{"compound": "MgSc3N4", "space_group": "Pm-3m", "method": "r2SCAN meta-GGA", "V/N [Å³ per atom]": 11.2}
{"compound": "Sr4Dy2NiGa2O11", "space_group": "C2/m", "method": "r2SCAN meta-GGA", "V/N [Å³ per atom]": 13.1}
{"compound": "trinickel boride", "space_group": "Pnma", "method": "r2SCAN meta-GGA", "V/N [Å³ per atom]": 9.2, "experiment": "volume 9.48 Å³/atom (293 K, diffraction)"}
{"compound": "Ba4SrFeOs2O12", "space_group": "C2/m", "method": "r²SCAN+U", "V/N [Å³ per atom]": 15.4}
{"compound": "LiCa2Ge6", "space_group": "Amm2", "method": "r2SCAN meta-GGA", "V/N [Å³ per atom]": 20.6}
{"compound": "LiTiOF3", "space_group": "P2_1", "method": "r²SCANh", "V/N [Å³ per atom]": 10.7}
{"compound": "Be2Nb2O7", "space_group": "P-1", "method": "r2SCAN meta-GGA", "V/N [Å³ per atom]": 10.4}
{"compound": "gallium selenide", "space_group": "Pnnm", "method": "HSE06+D3", "V/N [Å³ per atom]": 21.7, "experiment": "GaSe (P63/mmc): volume 24.13 Å³/atom (diffraction)"}